Within PBE0, monoclinic ordered Sr₀.₂₅Ca₀.₇₅Ti₂F₁₀ (space group No. 8) is found to have a calculated Eg of 7.30 eV.
Within r2SCAN+rVV10, litharge (OPb) is found to have a formation enthalpy of -1.26 eV atom⁻¹. Experiment gives OPb (P4/nmm) a formation enthalpy of -52.4 kcal/mol, or -1.136 eV/atom (red, II).
trigonal Co₄FeGa (space group No. 156) was studied in r2SCAN, where its atomic volume equals 11.4 Å3/atom.
the (010) orthorhombic CdGeNa₂S₄ surface (space group No. 31) was studied in r2SCAN, where its ionisation energy equals 5.15 eV.
Within HSE06 with spin-orbit coupling where it matters, at 300 K, Ba2ZnO3 (space group C2/c) is found to have an n-type DOS effective mass md* at the HSE06 level of 0.37 m_0.
Within r2SCAN, Zn2SnO4 (space group P4322) is found to have an atomic volume of 11.6 Å3/atom.
Within r2SCAN, tetragonal Al₄MgSc₅ (space group No. 123) is found to have a formation enthalpy of -0.39 eV atom⁻¹.
Within r2SCAN+rVV10, tetragonal MgSe₄SiTl₂ (space group No. 121) is found to have a modulus of elasticity in shear of 15 GPa and a modulus of elasticity of 39 GPa.
Within r2SCAN+U, α-MnMoO4-type CrO₄V is found to have an atomic volume of 11.8 Å3/atom. In the lab, it shows a volume of 11.66 Å³/atom (293 K, diffraction).
Within r2SCAN, G-phase Mn₆Ni₁₆Si₇ is found to have a calculated Eg of 0.00 eV.
the (114) orthorhombic Ca₃Ge₃In₂ surface (space group No. 62) was studied in r2SCAN, where its WF equals 3.89 eV.
Within r2SCAN, rhombohedral CoFe₆Si (space group No. 166) is found to have a modulus of elasticity in shear of 91 GPa and a modulus of elasticity of 235 GPa.